We ran DFT-PBEsol on Ga$_2$NP in #160 and found that its energy of formation is -0.24 eV/atom.
When PbTe$_3$S in #8 is calculated with optB88-vdW (remark: doubtful: it includes the strain energy of another functional's geometry), the energy of formation is -0.10 eV/atom.
We ran Buckingham (force field) on anatase TiO2 in I41/amd (-1.5% uniaxial strain along [001]) (remark: without LO-TO splitting) and found that its top optical phonon is 821 cm-1. Experimentally, unstrained TiO2 (anatase, I41/amd) has a highest zone-centre phonon of 639 cm⁻¹ (powder, Raman).
When ordered Al$_{0.25}$In$_{0.75}$N in #221 is calculated with DFT-PBEsol, the bulk modulus is 194 GPa.
When Sn$_3$MnNaO$_8$ in #8 is calculated with PBE+U, the volume is 13.8 Å³/atom.
We ran optB88-vdW on ordered Ga$_{0.5}$Al$_{0.5}$P in #115 and found that its elastic constant C13 is 56.88 GPa, its elastic constant C33 is 125.3 GPa, its elastic constant C44 is 63.50 GPa, its Poisson's ratio (Hill average) is 0.242, its Vickers hardness (empirical estimate) is 7.530 GPa and its longitudinal speed of sound in a polycrystal is 6.819 km/s.
When Ge$_2$ZrTiO$_6$ in #99 is calculated with DFT-PBE, the volume is 13.9 Å³/atom.
When TaMo3S8 in Imm2 (-1% uniaxial strain along [001]) is calculated with PBE+D3(BJ), the volume is 17.5 Å³/atom.